First-principles data

We ran HISS on the (110) surface of MgPtPdAl (F-43m) (17.4 Å film) and found that its calculated band gap Eg is 0.00 eV.
When AgCu2AsS4 (Fmm2) is calculated with LC-ωPBE, the calculated band gap Eg is 6.13 eV.
In the lab, W (Pm-3n) shows a band gap of 0 eV (β, a metal, no gap). When W (tungsten) (Pm-3n) is calculated with DFT-LDA, the calculated band gap Eg is 0.00 eV.
Experiment gives CdS (F-43m) a band gap of 2.4 eV (sphalerite). When zinc-blende cadmium sulfide (F-43m) is calculated with HSE06@PBE, the calculated band gap Eg is 2.05 eV.
We ran DFT (PBEsol) on Y2NiAs2 (P63/mmc) and found that its calculated band gap Eg is 0.00 eV.
We ran MN12-SX on Cu4SiGeS6 (P1) and found that its calculated band gap Eg is 1.65 eV.
We ran r2SCAN meta-GGA on the (100) surface of ScBiO3 (Pnma) (8.8 Å film) and found that its calculated band gap Eg is 2.52 eV.
We ran optB88-vdW on Cd6SO5 (R3) (remark: doubtful: the gap is so narrow that the bands may be crossed or inverted) and found that its calculated band gap Eg is 0.02 eV.
We ran DFT (PBEsol) on the (100) surface of Sr2IrCuO6 (I4/m) (10.6 Å film) (remark: not the ground state) and found that its calculated band gap Eg is 0.00 eV.
We ran HSE06 hybrid DFT on LaInOSe2 (Aem2) and found that its calculated band gap Eg is 1.97 eV.
We ran HSE06 hybrid DFT on a (001) slab of CoRh2Te4 (with a thickness of about 12 Å, orientation given in the ordered crystal's own axes) and found that its calculated band gap Eg is 0.00 eV.
Experiment gives CuGeO3 (orthorhombic chain germanate, Pmma) a band gap of 3.5 eV (optical absorption). When CuGeO3 (C2/m) is calculated with PBEsol+DMFT (remark: not the ground state), the calculated band gap Eg is 3.46 eV.
We ran HSE06 hybrid DFT on the Mg2HgZnTe4(11-20) surface (P3m1) (6.7-Å-thick slab) and found that its calculated band gap Eg is 2.63 eV.
We ran WC on a (100) slab of Au2Cu8Si (with a thickness of about 13 Å, orientation given in the ordered crystal's own axes) and found that its calculated band gap Eg is 0.00 eV.
When Cd4ZnS3Se2 (Cm) is calculated with HSE06 hybrid DFT, the calculated band gap Eg is 1.82 eV.
We ran RS-DDH on Ac4O4Br3Cl (I4mm) and found that its calculated band gap Eg is 6.30 eV.
When a (100) slab of Ag4Zn5 (roughly 8 Å in thickness, a {110} face of the cubic parent, outermost silver substituted with copper) is calculated with optPBE-vdW, the calculated band gap Eg is 0.00 eV.
We ran HISS on the (010) surface of AgZnGaS3 (Cm) (9.5 Å film) and found that its calculated band gap Eg is 3.41 eV.
When the (110) facet of GaVO4 (gallium vanadate) (Cmcm) (13.8-Å-thick slab) is calculated with r2SCAN meta-GGA, the calculated band gap Eg is 0.56 eV.
When the SrPtZn(11-20) surface (P-6m2) (4.3-Å-thick slab) is calculated with r2SCAN meta-GGA, the calculated band gap Eg is 0.00 eV.
When a (101) film of ZrRh5Al4 (about 9 Å thick (on the ordered crystal's own axes)) is calculated with HSEsol, the calculated band gap Eg is 0.00 eV.
We ran HSE06 hybrid DFT on Mo4AlGeC2 (Amm2) and found that its calculated band gap Eg is 0.00 eV.
We ran HSE06 hybrid DFT on ScNiP (Pnma) and found that its calculated band gap Eg is 0.00 eV.
We ran HSE06 hybrid DFT on the GdAgSi(10-10) surface (P-62m) (18.1-Å-thick slab) and found that its calculated band gap Eg is 0.00 eV.